Calculated properties

Within EV93, orthorhombic Fe3B (triiron boride) (#62) is found to have a density of states within about 0.4 eV of the Fermi level of 0.776 states/eV per atom, a spin polarisation near the Fermi level of -20.13 % and a largest spin moment on one atom of 2.293 μB.
tetragonal BaSrTi2O6 (BST 50/50) (#123) ((001) biaxial strain, ε = +0.8%) was studied in TPSS, where its calculated band gap equals 1.9 eV. Measurements on BaSrTi2O6 (alloy, Pm-3m) find a band gap of 3.46 eV (film, optical absorption edge).
Within r²SCAN, trigonal Mg3Nb6O11 (#164) (under biaxial strain of -2.25% in the (0001) plane, other dimensions fixed) is found to have an energy relative to the unstrained cell of 19.57 meV/atom and a mean in-plane stress, positive in tension of -11.87 GPa.
tetragonal La4BiS7 (#115) (at 3 GPa) was studied in PBEsol, where its density of states within about 0.4 eV of the Fermi level equals 0.213 states/eV per atom.